DFT results

At the r2SCANh level, Y2Li3AsP2 in #160 shows a net moment of 0.00 μB per atom.

According to GGA-PBE, the rubidium gadolinium telluride RbGdTe2 in #166 has a volume of 38.8 Å³ per atom.

According to r²SCAN, the strontium iron silicide SrFe2Si2 in #139 has a shear modulus of 54 GPa and a Young's modulus of 122 GPa.

At the r²SCAN level, the strontium calcium terbium silicide SrCaTb3Si3 in #162 shows a density of 5.36 g/cm³, an energy above competing phases of 100 meV/atom and a states at Fermi level of 0.15 per eV per atom.

According to r²SCAN, Pb2MgF6 in Fmm2 has an energy of formation of -2.98 eV per atom.

According to r²SCAN, the uranium nickel silicide UNiSi2 in #63 has a volume of 16.4 Å³ per atom.

At the r²SCAN level, the rubidium selenide Rb2Se3 in #36 shows an electronic permittivity by r2SCAN of 5.09.

According to HSE, the zinc iron oxide ZnFeO3 in #146 has a band gap by HSE06 of 1.53 eV.

According to r²SCAN, zircon-type ScPO4 in I41/amd has a shear modulus of 88 GPa and a Young's modulus of 226 GPa.

According to r²SCAN, intermetallic CaSn3 in #221 has a bulk modulus of 50 GPa.

According to GGA-PBE, the europium nickel boride EuNi2B6 in #65 has a calculated band gap of 0.00 eV.

According to r²SCAN, the scandium nickel phosphide ScNiP in #216 has a volume of 15.0 Å³ per atom.

At the r2SCAN+U level, Mn3HF5 in I41md shows a spin polarisation of a current along its best direction of 0.0 %, a largest altermagnetic splitting of 0.00 eV, a mean altermagnetic splitting of 0.000 eV and a lead of the best altermagnetic order over the best other of -1.0 meV per magnetic atom.

At the r²SCAN level, Ti2CoNi in Fm-3m shows a largest atomic moment of 1.44 μB, a magnetisation of 0.05 T, a size of the spin polarisation at Fermi level of 3 % and a lead of parallel spins over the best other order of 56 meV per magnetic atom.

According to GW (G0W0 from r2SCAN), the rubidium lutetium selenide RbLuSe2 in #166 has a calculated band gap of 3.55 eV.

At the r2SCAN+U level, Ni3Co3O8 in R-3m shows a net moment of 0.21 μB per atom.

According to r²SCAN, PrPd4Zn2 in I4/mmm has a volume of 17.0 Å³ per atom.

At the r2SCAN+rVV10 level, chalcopyrite ZnGeP2 in I-42d shows a net moment of 0.00 μB per atom.

At the r²SCAN level, LiHgCl3 in I-4m2 shows an electronic permittivity by r2SCAN of 3.58.

According to r²SCAN, intermetallic Zr3Ag in #223 has a volume of 21.3 Å³ per atom. When Zr3Ag (P4/mmm) is measured, the volume is 20.78 Å³/atom (diffraction).

At the r²SCAN level, the barium gallium silicide Ba2GaSi3 in #155 shows a density of 4.52 g/cm³, an energy above competing phases of 56 meV/atom, a cohesive energy of 3.94 eV/atom and a states at Fermi level of 0.37 per eV per atom.

At the GGA-PBE level, the vanadium rhodium platinum germanide V2Rh3PtGe2 in #115 shows a volume of 14.2 Å³ per atom.

At the G0W0 from r2SCAN level, the lutetium yttrium chloride LuYCl6 in #146 shows a calculated excess of the least direct gap over the band gap by G0W0, before the exciton of 0.24 eV.

At the GGA-PBE level, the barium thulium nickel oxide BaTm2NiO5 in #71 shows a shear modulus of 71 GPa and a Young's modulus of 181 GPa.